DFT results

* Ge1 N4 Si1 Sn1 in #8, In dopant on a Sn site, 1 out of 4: GGA-PBEsol cell length a 10.23 Å, cell length b 5.926 Å, cell parameter along the c axis 5.936 Å, ⟨d⟩ from the doped site to its 6 NNs 2.160 Å, relative change in volume per atom 0.323 %
* Mo6 Ta1 Ti1 in #123: GGA-PBE cell length a 4.493 Å, cell parameter along the c axis 6.358 Å
* ordered GeS0.5Se0.5 in #31: rVV10 cell length a 3.829 Å, cell length b 11.01 Å, cell parameter along the c axis 4.496 Å
* Cu2ScN2I in I-4m2: GGA-PBE cell length a 4.044 Å, cell parameter along the c axis 10.79 Å, ρ 6.151 g/cc, average nearest-neighbor distance 2.190 Å, shortest interatomic distance 2.001 Å
* C2 N2 Ti1 W3 in #156, Si dopant on a C site (next to 6 W), 1 out of 8: GGA-PBEsol cell length a 2.912 Å, cell parameter along the c axis 11.35 Å, ⟨d⟩ from the doped site to its 6 NNs 2.308 Å, relative change in volume per atom 3.062 %
* C5 Ti8 in #166, N dopant on a C site (site 2 of 3), 1 out of 10: GGA-PBE cell length a 6.113 Å, cell parameter along the c axis 14.87 Å, ⟨d⟩ from the doped site to its 6 NNs 2.151 Å, relative change in volume per atom -0.681 %
* C1 Hf1 Nb1 P1 in #123: GGA-PBEsol cell length a 3.413 Å, cell parameter along the c axis 4.859 Å, ρ 9.224 g/cc, average nearest-neighbor distance 2.413 Å, mean P–neighbor distance (6 nearest neighbors) 2.419 Å
* Be1 Ge1 P2 in #122, Li dopant on a Be site, 1 out of 8: GGA-PBEsol cell length a 5.184 Å, cell parameter along the c axis 10.51 Å, ⟨d⟩ from the doped site to its 4 NNs 2.313 Å, relative change in volume per atom 1.458 %
* Al8 Cu1 Mo2 Ni1 in #123, Si dopant on an Al site, 1 out of 16: GGA-PBEsol cell length a 6.088 Å, cell parameter along the c axis 5.502 Å, ⟨d⟩ from the doped site to its 10 NNs 2.769 Å, relative change in volume per atom -0.863 %
* C1 Cr1 Mo3 N3 in #156: r²SCAN cell length a 2.852 Å, cell parameter along the c axis 11.00 Å
* NbWS2Se2 in P3m1, As substituting for S (next to 3 Nb), 1 in 8: PBE+D3(BJ) cell length a 3.285 Å, cell parameter along the c axis 12.37 Å, ⟨d⟩ from the doped site to its 3 NNs 2.575 Å, relative change in volume per atom 0.317 %
* strontium digallide in #191: r²SCAN cell length a 4.305 Å, cell parameter along the c axis 4.804 Å [experimental value: a = 4.348, c = 4.736 Å (Guinier powder XRD)]
* YSe in I4/mmm, P substituting for Se, under -2.4% of biaxial strain in the (001) plane, 1 in 16: GGA-PBEsol cell length a 3.928 Å, cell parameter along the c axis 5.718 Å, ⟨d⟩ from the doped site to its 6 NNs 2.700 Å, relative change in volume per atom -0.008 %
* Co2 Ni1 Si6 in #71: GGA-PBEsol cell length a 3.765 Å, cell length b 5.326 Å, cell parameter along the c axis 11.28 Å, ρ 5.064 g/cc, average nearest-neighbor distance 2.296 Å, shortest interatomic distance 2.290 Å
* ordered Si0.375Ge0.625 in #156: GGA-PBEsol cell length a 3.943 Å, cell parameter along the c axis 12.94 Å
* Zr4As5P3 in Pm, Sb substituting for As (site 3 of 5), 20% Sb: LDA cell length a 6.710 Å, cell length b 3.618 Å, cell parameter along the c axis 8.994 Å, ⟨d⟩ from the doped site to its 8 NNs 2.803 Å, relative change in volume per atom 3.748 %
* Ir1 Nb1 Ta2 in #225, Pd dopant on an Ir site, doped with 25% palladium: r²SCAN cell length a 6.453 Å, ⟨d⟩ from the doped site to its 8 NNs 2.813 Å, relative change in volume per atom 0.514 %
* O6 Ru1 Sr2 Ti1 in #123: GGA-PBE cell length a 3.931 Å, cell parameter along the c axis 7.948 Å, ρ 5.680 g/cc, average nearest-neighbor distance 2.123 Å, mean Sr–neighbor distance (12 nearest neighbors) 2.790 Å
* Hf1 Sb4 Sr1 in #39: GGA-PBE cell length a 18.80 Å, cell length b 6.105 Å, cell parameter along the c axis 6.048 Å
* Pd1 Si2 Ti1 in #26: GGA-PBEsol cell length a 3.730 Å, cell length b 4.766 Å, cell parameter along the c axis 6.539 Å, ρ 6.013 g/cc, average nearest-neighbor distance 2.444 Å, shortest interatomic distance 2.437 Å
* zinc blende gallium monophosphide in #216, Cd dopant on a Ga site, 1 out of 16: GGA-PBE cell length a 5.527 Å, ⟨d⟩ from the doped site to its 4 NNs 2.520 Å, relative change in volume per atom 1.279 %
* hcp metallic lithium in #194: GGA-PBEsol cell length a 3.052 Å, cell parameter along the c axis 4.975 Å, ρ 0.574 g/cc, average nearest-neighbor distance 3.048 Å, mean Li–neighbor distance (12 nearest neighbors) 3.050 Å [experimental value: a = 3.111 Å (alpha, hcp (Mg type), below 72 K), density = 0.544 g/cm³ (hcp, 78 K, X-ray diffraction)]
* dicopper oxide in #224, Cd dopant on a Cu site, 1 out of 16: GGA-PBEsol cell length a 4.294 Å, ⟨d⟩ from the doped site to its 2 NNs 2.249 Å, relative change in volume per atom 3.216 %
* D022 niobium trialuminide: GGA-PBEsol cell length a 3.823 Å, cell parameter along the c axis 8.566 Å, ρ 4.611 g/cc, average nearest-neighbor distance 2.703 Å, mean Nb–neighbor distance (12 nearest neighbors) 2.815 Å [experimental value: a = 3.845, c = 8.601 Å (D0_22); NbAl3 (DO22, I4/mmm): density = 4.5 g/cm³ (approximate)]